First-principles data

BaPbZr2O6 [Amm2, no. 38], at 12 GPa by DFT-PBEsol -> computed band gap 3.62 eV
LaFeNi4 [P-6m2, no. 187], +2.25% biaxial strain in the (0001) plane by DFT-PBE -> density of states within about 0.2 eV of the Fermi level 0.933 states/eV per atom, spin polarisation near the Fermi level -54.82 %, largest spin moment on one atom 2.632 μB; vs experiment: unstrained LaFeNi4 (alloy, P6/mmm): ordered moment 2.11 μB (for Fe, 20 K, neutron powder diffraction)
CuPt-ordered In2PAs, +2% biaxial strain in the (0001) plane by DFT-HSE06 (remark: doubtful: the step to a band edge, which was taken from another method's bands, may not hold here) -> computed smallest direct gap 0.620 eV
NbTi3Si2Ge2 [Pmmm, no. 47] by DFT-r2SCAN -> formation energy -0.44 eV/atom
HfSnSe4 [P2/m, no. 10] by PBE+D3(BJ) -> density 6.745 g/cm³, mean distance to the nearest neighbour 2.687 Å, lattice constant a 6.022 Å, lattice constant b 3.759 Å, lattice constant c 6.670 Å, β of the conventional cell 91.64 °
BaSnO2F2 [R3m, no. 160] by DFT-PBE -> formation energy -2.33 eV/atom
MgZnSi2O6 [R3], -3.6% uniaxial strain along [11-20] by DFT-HSE06 -> computed smallest direct gap 6.817 eV
TaVMo [P3m1] by optB88-vdW -> bulk modulus 208 GPa
Ag5VF8 [C2, no. 5] by PBE+U -> net magnetic moment 0.14 μB/atom
Cu12Sn3Sb [Pmm2, no. 25] by DFT-PBEsol -> density of states within about 0.4 eV of the Fermi level 0.237 states/eV per atom
W2SSe3 [P-6m2, no. 187] by DFT (LDA) (remark: doubtful: it includes the strain energy of another functional's geometry) -> formation energy -0.71 eV/atom
Cd3PdN [Pm-3m, no. 221] by DFT-PBE -> computed band gap 0.00 eV
RbMnAlF6 [Imma, no. 74] by DFT-r2SCAN -> net magnetic moment 0.00 μB/atom
La2NiZnSb4 [P-4m2], -2.4% biaxial strain in the (110) plane by DFT-PBE -> volume 25.0 Å³/atom
NaLaVO4 [P4/nmm, no. 129] by PBE+U -> lattice constant a 3.839 Å, lattice constant c 12.65 Å
hexagonal WSi2 [P6_222, no. 180] by DFT (LDA) -> volume 13.1 Å³/atom; vs experiment: WSi2 (I4/mmm): volume 13.48 Å³/atom (diffraction)